Q: What does HSEsol give for cotunnite hafnia (space group Pnma, No. 62) (-3% strain along the [010] axis, no transverse cell relaxation)?
A: The theoretical E$_{g}$^dir is 4.586 eV.
As measured, unstrained HfO2 (monoclinic, P21/c) has a smallest direct gap of 5.61 eV (powder, 300 K, diffuse reflectance).